Computed values

Compound & Space group & System & experiment & Functional & Remark & Result \\
\hline
rhombohedral TaCoNi$_{2}$O$_{6}$ & R3, #146 & - & - & DFT-r2SCAN & - & ρ 7.372 g/cm^3; mean nearest-neighbor separation 1.944 Å; unit-cell parameter a 5.039 Å; unit-cell parameter c 13.93 Å; mean distance d$_{avg}$ of the 6 nearest atoms from the Co site 2.049 Å \\
Pb$_2$Hg$_2$SSe$_3$ & P3m1, #156 & - & - & MVS & - & calculated electronic band gap 1.11 eV \\
Ti$_2$MnFePt$_2$Al$_2$ & P$\bar{4}$m2, #115 & - & - & MACE-MPA-0 (machine-learned potential) & - & C44 105.1 GPa; Poisson's ratio (Hill) 0.339; longitudinal sound speed in the polycrystalline material 5.048 km s⁻¹; transverse acoustic velocity v$_T$ in polycrystalline form 2.489 km s⁻¹; Debye temperature derived from elastic moduli 346.6 K \\
CaGeF$_6$ & P$\bar{3}$1c, #163 & - & - & DFT-r2SCAN & - & cell volume per atom 13.7 Å^3/atom \\
MgNiO$_2$ & P4/mmm, #123 & - & - & PBEsol+DMFT & - & max. long-lived d moment (PM state) 1.879 μB; largest instantaneous d-shell magnetic moment 1.909 μB \\
Rb2CoF6 & Fm-3m & - & - & r²SCAN+rVV10 & - & largest local magnetic moment (spin contribution) 3.465 μB \\
BaGe7P12 & R-3 & - & - & MACE-MPA-0 (machine-learned potential) & - & K$_0$ 48 GPa \\
CuInBr$_4$ & C2/m, #12 & -1.2% biaxial strain in the (100) plane & - & rev-vdW-DF2 & - & elastic strain energy 1.761 meV atom⁻¹; direction-averaged in-plane stress σ$_{ip}$ (positive for tension) -0.823 GPa \\
TiTaIrNi$_5$ & Pmm2, #25 & - & - & DFT-PBEsol & - & formation enthalpy -0.48 eV atom⁻¹ \\
CuIn$_3$Bi$_3$ & Fmm2, #42 & - & - & DFT (LDA) & doubtful: it includes the strain energy of another functional's geometry & formation enthalpy 0.13 eV atom⁻¹ \\
AuPd$_4$NiSn$_2$ & Amm2, #38 & - & - & SevenNet-0 (machine-learned potential) & - & frequency of the lowest Γ-point optical mode (negative values denote imaginary frequencies) 30.94 cm-1 \\
Sr$_3$RuO$_6$ & C2/m, #12 & - & - & WC & - & net magnetization 0.20 μB per atom \\
TeO$_2$ (tellurium(IV) oxide) & C2/c, #15 & +1.5% shear strain between [100] and [010] & - & r²SCAN+D3(BJ) & - & effective mass of electrons 0.50 mₑ \\
NbTa$_3$C$_2$ & C2/m, #12 & +1.5% biaxial strain in the (001) plane & - & DFT-r2SCAN & - & longest Nb bond length in the first coordination shell 2.214 Å; relative change in the (001) interplanar spacing -1.052 % \\
Zr$_3$Pt$_4$As$_4$ & I$\bar{4}$2m, #121 & - & - & DFT-HSE06 & - & calculated electronic band gap 1.01 eV \\
NdBiSbO$_4$Br & I4/mmm, #139 & - & - & MACE-MPA-0 (machine-learned potential) & - & formation enthalpy -2.11 eV atom⁻¹ \\
Ba$_3$Ga$_4$Ge$_2$ & C2/m, #12 & +0.75% biaxial strain in the (001) plane & - & DFT-r2SCAN & doubtful & shortest Ba–X distance (X in the first shell) 3.533 Å; longest Ba bond length in the first coordination shell 3.683 Å \\
C$_{28}$H$_{20}$N$_2$O$_2$S$_2$ & P2$_1$/c, #14 & at 2 GPa & C28H20N2O2S2 (P21/c) at ambient pressure: volume = 10.08 Å³/atom (123 K, diffraction) & PET-MAD-S 1.6+D3(BJ) (machine-learned potential) & - & cell volume per atom 8.8 Å^3/atom \\
Zr$_2$IrPd$_3$Si$_4$ & P$\bar{4}$m2, #115 & - & - & DFT-PBEsol & - & formation enthalpy -0.85 eV atom⁻¹ \\
TaZr$_4$W$_5$ & P4/mmm, #123 & on the lattice of TaNb4W5 & - & PET-MAD-S 1.6 (machine-learned potential) & - & Voigt–Reuss–Hill shear modulus 21.44 GPa; isotropic Young's modulus in the Voigt–Reuss–Hill (VRH) scheme 61.79 GPa; C11 190.1 GPa; C12 170.7 GPa; C13 170.0 GPa; C33 172.6 GPa \\
Chevrel-phase Mo$_3$S$_4$ & - & -0.75% uniaxial strain along [1-100] & unstrained Mo3S4 (R-3): volume = 18.99 Å³/atom (diffraction) & BEEF-vdW & - & cell volume per atom 19.5 Å^3/atom \\
CdMnOS & Pmmn, #59 & spins 90° spiral & - & DFT-PBEsol & - & mean nearest-neighbor separation 2.293 Å \\
BaSrMg2In6 & C222 & - & - & AM05 & - & mean density of states in a window of roughly ±0.2 eV centred on E$_F$ 0.299 states/eV per atom \\
W$_2$MoGe$_2$Si$_4$ & Fmm2, #42 & +4.5% shear strain between [001] and [100] & - & rev-vdW-DF2 & - & calculated electronic band gap 0.00 eV \\